| Formula | Space group | System | Method | Total magnetic moment per atom [μ_B/atom] | lab value |
|---|---|---|---|---|---|
| Fe5Pt3Ni2 | P4/mmm, No. 123 | +0.75% strain applied along the [100] axis | PBEsol | 1.61 | - |
| RbK2Ni2F7 | I4/mmm, No. 139 | - | PBE+U | 0.00 | - |
| NaCrSe2 | R-3m, No. 166 | +1.5% strain applied along the [1-100] axis | r2SCAN | 0.75 | unstrained NaCrSe2 (R-3m): saturation moment per atom = 0.75 μB (single crystal, in a saturating field, 2 K, SQUID magnetometry) |
| GdPd6As4 | P-6m2, No. 187 | - | PBE+U | 0.00 | - |
| MnSnNP | P3m1, No. 156 | -1% strain applied along the [1-100] axis | PBE | 0.54 | - |
| NaPVO4 | C2/c | - | r2SCAN | 0.00 | - |
| FeAu2Ni | P4/mmm, No. 123 | constrained to the FePt2Ni lattice | PBEsol | 0.93 | - |
| FeO | Fm-3m | +3% uniaxial strain along [111] | PBE | 2.00 | - |
| CrFeO3 | R32, No. 155 | +2.25% equibiaxial strain in (11-20) | PBE | 0.00 | - |
| CaCu5-type LaNi5 | P6/mmm | +1% biaxial strain in the (0001) plane, other dimensions held | LDA | 0.21 | - |
| FeNi | P3m1, No. 156 | - | SCAN | 1.71 | FeNi (alloy, Fm-3m): saturation moment per atom = 1.64 μB (magnetic induction) |
| Heusler VFe2Si | - | constrained to the MnFe2Si lattice | LDA | 0.19 | - |